First-principles data

- diindium trisulfide [P-3m1]: r2SCAN+rVV10 volume 24 Å3/atom [experimental value: In2S3 (R-3c): volume = 21.83 Å³/atom (diffraction)]
- Mo2CoNiPt3 [Cm]: DFT (r2SCAN) volume 14 Å3/atom
- Na3CrO4 [Pmn21]: r2SCAN+U volume 15 Å3/atom
- Cu7O3(AsO4)F5 [Fdd2]: DFT (r2SCAN) volume 11 Å3/atom
- BaMnTaO5 [C2/m]: r2SCAN+U volume 13 Å3/atom
- In2GeTe4 [P3]: r2SCAN+rVV10 volume 33 Å3/atom
- orthorhombic perovskite NaOsO3: DFT (r2SCAN) volume 11 Å3/atom
- AgTiNbO5 [P21/c]: DFT (r2SCAN) volume 14 Å3/atom
- Ga13Se6 [P-3], spin-unpolarized: r2SCAN+rVV10 volume 23 Å3/atom
- ScOsO4 [P21/c]: DFT (r2SCAN) volume 11 Å3/atom
- LiCa12Ni5Al2O24 [R32]: DFT (r2SCAN) volume 11 Å3/atom
- orthorhombic dicobalt silicide: DFT (r2SCAN) volume 10 Å3/atom [experimental value: volume = 10.89 Å³/atom (diffraction)]
- Sr2TaP2 [P4/nmm]: DFT (r2SCAN) volume 26 Å3/atom
- GaVO2 [R-3m]: DFT (r2SCAN) volume 11 Å3/atom
- Ca3LaZrNb3O12 [Pc]: DFT (r2SCAN) volume 13 Å3/atom
- Cu4ZnO3 [P1]: DFT (r2SCAN) volume 13 Å3/atom
- Sr2GeO3 [P21/c]: DFT (r2SCAN) volume 16 Å3/atom
- MgCr3S4 [C2/c]: DFT (r2SCAN) volume 17 Å3/atom
- NiCoSnS4 [P1]: r2SCAN+rVV10 volume 17 Å3/atom
- GeRu2O7 [C2221]: r2SCAN+rVV10 volume 10 Å3/atom
- LaMg3N3 [P63/mmc]: DFT (r2SCAN) volume 14 Å3/atom
- MnRhO2(SeO3) [Pmma]: r2SCAN+U+rVV10 volume 13 Å3/atom
- Y4GaN5 [Cmc21]: DFT (r2SCAN) volume 14 Å3/atom
- Ba4CuInBi4 [Pmmm]: DFT (r2SCAN) volume 37 Å3/atom